Si2 Ti1 W1 in R-3m | PBE | density of states within about 0.2 eV of the Fermi level: 0.558 states/eV per atom | mean Fermi velocity: 4.018 10⁵ m/s
Hf1 S5 Se1 Sn2, nanosheet, under an in-plane biaxial strain of +1.2% | PBE | electron affinity: 5.56 eV
Cr2 Mn1 O6 Ti1 in R3 | PBEsol | mean electron effective mass: 1.70 m_e
Mn1 O4 V1 in Cmmm, under biaxial strain of +1% in the (001) plane | PBE | longest distance from V to its first shell of neighbours: 1.938 Å | strain normal to the (001) plane: -0.692 %
ordered Ga0.75Al0.25P0.75As0.25 in Cm, -3% [010] uniaxial strain | WC | hole mass (harmonic mean over directions): 0.195 m_e | energy relative to the unstrained cell: 7.890 meV/atom | uniaxial stress, positive in tension: -4.000 GPa
cubic potassium trifluorochromate(II), 6 GPa | SevenNet-0 (machine-learned potential) | volume: 13.7 Å³/atom; vs experiment: KCrF3 (I4/mcm) at ambient pressure: volume = 14.69 Å³/atom (diffraction)
ordered W0.5Mo0.5Se2, nanosheet, ε_yy = +2.25%, other strain components zero, y in-plane and ⊥ shortest lattice vector | PBE | mean distance to the nearest neighbour: 2.547 Å | height between the outermost atoms: 3.323 Å | shortest distance from W to its first shell of neighbours: 2.549 Å | longest distance from W to its first shell of neighbours: 2.557 Å
C1 N2 Zr3 in P-3m1, under biaxial strain of -1.5% in the (11-20) plane | PBEsol | lattice constant a: 3.224 Å | lattice constant c: 7.817 Å | density: 7.313 g/cm³ | mean distance to the nearest neighbour: 2.251 Å | shortest distance from N to its first shell of neighbours: 2.240 Å | longest distance from N to its first shell of neighbours: 2.320 Å
LaVF6 in Cmme | r2SCAN | largest spin moment on one atom: 1.860 μB
Pb1 S1 Se1 Zn1 in P3m1 | PET-MAD-S 1.6 (machine-learned potential) | formation energy: -0.63 eV/atom
Cd7 S5 Se2 in I-4m2, +2.25% shear deformation between [001] and [110] | PBEsol | mean distance to the nearest neighbour: 2.544 Å | shortest distance from S to its first shell of neighbours: 2.530 Å | longest distance from S to its first shell of neighbours: 2.536 Å
Cs2SiF6 in Fm-3m | PET-MAD-S 1.6 (machine-learned potential) | volume: 19.5 Å³/atom; vs experiment: volume = 19.52 Å³/atom (diffraction)